[HSE06] B2 PdAl (No. 221), biaxially strained by +1.2% in the (001) plane (remark: doubtful: the k-mesh, or the interpolation on it, may be too coarse; without LO-TO splitting): highest Γ-point phonon frequency = 222 cm-1
[MACE-MPA-0 (machine-learned potential)] FeRh₂In (No. 123), -1.5% [100] uniaxial strain (remark: without LO-TO splitting): highest Γ-point phonon frequency = 203 cm-1
[PBEsol] PdPt₂As₂ (No. 166) (remark: without LO-TO splitting): highest Γ-point phonon frequency = 214 cm-1
[PBEsol] RbCdYBr5Cl (P1), +1% uniaxial strain along [001] (remark: without LO-TO splitting): highest Γ-point phonon frequency = 248 cm-1
[PET-MAD-S 1.6 (machine-learned potential)] SrAg2GaSn (Imm2) (remark: without LO-TO splitting): highest Γ-point phonon frequency = 199 cm-1
[r2SCAN] YPdP (No. 194) (remark: without LO-TO splitting): highest Γ-point phonon frequency = 313 cm-1
[PET-OMat-S (machine-learned potential)] Y2N (R-3m) (remark: without LO-TO splitting): highest Γ-point phonon frequency = 371 cm-1
[PET-OMAD-S (machine-learned potential)] SrLaAu₂P₂ (No. 164) (remark: without LO-TO splitting): highest Γ-point phonon frequency = 255 cm-1
[PBEsol] Ge3SnO8 (Pmmm) (remark: without LO-TO splitting): highest Γ-point phonon frequency = 836 cm-1
[BEEF-vdW] LaTi2Ni (P4/mmm) (remark: without LO-TO splitting): highest Γ-point phonon frequency = 226 cm-1
[MACE-MPA-0 (machine-learned potential)] Na₂LaYSe₄ (No. 10) (remark: without LO-TO splitting): highest Γ-point phonon frequency = 200 cm-1
[PET-MAD-S 1.6 (machine-learned potential)] LaRuAs2 (R-3m) (remark: without LO-TO splitting): highest Γ-point phonon frequency = 191 cm-1
[MACE-MPA-0 (machine-learned potential)] B5Bi2As2Sb (R3m), +1% biaxial strain in the (0001) plane (remark: without LO-TO splitting): highest Γ-point phonon frequency = 495 cm-1
[r2SCAN] Sc2Co (I4/mcm) (remark: without LO-TO splitting): highest Γ-point phonon frequency = 254 cm-1
[r2SCAN] Cd₄BeTe₅ (No. 160), +1% [0001] uniaxial strain (remark: without LO-TO splitting): highest Γ-point phonon frequency = 456 cm-1
[r2SCAN] YScZn₄ (No. 12) (remark: without LO-TO splitting): highest Γ-point phonon frequency = 224 cm-1
[r2SCAN] Ba₂LaRuO₆ (No. 148), -1% [11-20] uniaxial strain (remark: not the ground state; without LO-TO splitting): highest Γ-point phonon frequency = 739 cm-1
[SevenNet-0 (machine-learned potential)] TaIrZn (No. 44), using the TaIrAu cell parameters (remark: doubtful: it relaxed to a cell whose proportions differ from the given one's by over 8%; without LO-TO splitting): highest Γ-point phonon frequency = 175 cm-1
[PBEsol] copper aluminum ditelluride (No. 122), biaxially strained by -2.4% in the (001) plane (remark: without LO-TO splitting): highest Γ-point phonon frequency = 329 cm-1
[PBEsol] WCu₅ (No. 189) (remark: without LO-TO splitting): highest Γ-point phonon frequency = 245 cm-1
[PET-OMat-S (machine-learned potential)] Sn₄SSeTe₂ (No. 166), under 6 GPa pressure (remark: without LO-TO splitting): highest Γ-point phonon frequency = 201 cm-1
[BLYP] dimagnesium carbide (No. 225) (remark: without LO-TO splitting): highest Γ-point phonon frequency = 373 cm-1
[HSE06+D3] platinum dioxide (No. 166) (remark: without LO-TO splitting): highest Γ-point phonon frequency = 607 cm-1; vs expt.: PtO2 (α, P-3m1): highest zone-centre phonon 560 cm⁻¹ (Eg, highest of Raman-active modes only, Raman scattering)
[r2SCAN] CsGaSe₂ (No. 15) (remark: without LO-TO splitting): highest Γ-point phonon frequency = 288 cm-1
[PBEsol] Rb₂NaInI₄ (No. 10), biaxially strained by -0.75% in the (100) plane (remark: without LO-TO splitting): highest Γ-point phonon frequency = 117 cm-1
[PBEsol] Rb₂ZrI₆ (No. 225) (remark: without LO-TO splitting): highest Γ-point phonon frequency = 181 cm-1
[HSE06+D3] ScSeF (No. 12) (remark: without LO-TO splitting): highest Γ-point phonon frequency = 384 cm-1
[SevenNet-l3i5 (machine-learned potential)] lanthanum orthoantimonate (No. 88) (remark: without LO-TO splitting): highest Γ-point phonon frequency = 690 cm-1
[MACE-MPA-0 (machine-learned potential)] tantalum monoxide (No. 166), under 16 GPa pressure (remark: without LO-TO splitting): highest Γ-point phonon frequency = 415 cm-1
[MACE-MPA-0 (machine-learned potential)] AgSeO3 (P21/m) (remark: without LO-TO splitting): highest Γ-point phonon frequency = 776 cm-1
[PET-MAD-S 1.6 (machine-learned potential)] Sr₂Mg₂Zn₂Si₃Ge (No. 5), using the Sr₂Mg₂Au₂Si₃Ge cell parameters (remark: without LO-TO splitting): highest Γ-point phonon frequency = 363 cm-1
[PET-OMAD-S+D3(BJ) (machine-learned potential)] hydrogen (No. 205), under 4 GPa pressure (remark: without LO-TO splitting): highest Γ-point phonon frequency = 4081 cm-1; vs expt.: H2 (P63/mmc) at ambient pressure: highest zone-centre phonon 4150 cm⁻¹ (coherent Raman spectroscopy of the Q1(0) vibron)